anatase-type ZrO2 [I41/amd], +3% biaxial strain in the (001) plane by rigid-ion Morse (force field) => strain energy 36.31 meV atom⁻¹, average in-plane normal stress (+ tensile, − compressive) 13.07 GPa
CsCl-type HfRu by MACE-MPA-0 (machine-learned potential) => volume per atom 17.1 Å^3/atom; vs observed: volume = 16.77 Å³/atom (diffraction)
GeInSbTe4 [#119] by DFT-LDA => calculated band gap 0.00 eV
N4Ru3Ta [#164], keeping the TaMo3N4 lattice by GGA-PBE => DOS within ~0.2 eV of EF 0.861 states/eV per atom
AlGaIn2O6 [#8], -4.5% (100) biaxial strain by HSE06@PBE => calculated band gap 3.96 eV
aluminum [#229] by GGA-PBEsol (remark: doubtful) => average electron speed at the Fermi level 16.39 10⁵ m/s
Sr2WO5 [C2/m] by GGA-PBEsol => volume per atom 17.2 Å^3/atom
Ag3Al4LiO8 [#5] by GGA-PBE => calculated smallest direct gap 1.491 eV
LaFeO3 [Pm-3m] by vdW-DF-C09 => magnetic moment per atom 0.54 μB per atom; vs observed: LaFeO3 (orthorhombic perovskite, Pnma): saturation moment per atom = 0.0088 μB (single crystal, in a saturating field, weak ferromagnetic moment of canted antiferromagnet, bulk)
AlN2Sc [#156] by PET-MAD-S 1.6 (machine-learned potential) => wavenumber of the lowest-lying optical phonon at the Brillouin zone centre (negative if imaginary) 208.3 1/cm
face-centered cubic lithium metal, +1% (111) biaxial strain by MS2 => volume per atom 20.3 Å^3/atom; vs observed: unstrained Li (Fm-3m): volume = 21.35 Å³/atom (diffraction)
Ag2AsClTl2 [#31], +1% strain applied along the [001] axis by GGA-PBE => unit-cell parameter a 4.509 Å, b-axis length 9.219 Å, lattice constant c 8.374 Å, crystal density 7.011 g/cm³, average nearest-neighbor distance 2.692 Å, shortest bond length from Ag to its first coordination sphere 2.436 Å
Cd2SSe [#129] by rVV10 => volume per atom 22.6 Å^3/atom
F5KV [#26] by PBE+U => ΔHf -3.15 eV per atom
GaGeMn6 [#123] by PET-OMat-S (machine-learned potential) => second-order elastic constant C44 121.3 GPa, Poisson's ratio (Voigt–Reuss–Hill average) 0.314, polycrystalline P-wave velocity 5.270 km s⁻¹, transverse wave speed cT in a polycrystalline solid 2.745 km s⁻¹, Debye temperature (elastic) 397.5 K
WMoSe4 [P-3m1], on the lattice of WMoS4 by rev-vdW-DF2 => calculated band gap 0.55 eV; vs observed: Mo0.5W0.5Se2 (monolayer, P63/mmc): optical gap = 1.63 eV (monolayer, 12 K, photoluminescence)